Computed values

Formula; Theory; Volume per atom [Å3/atom]; measured
Cu3Au-type LiAu₃; r2SCAN; 16.4; volume 15.68 Å³/atom (diffraction)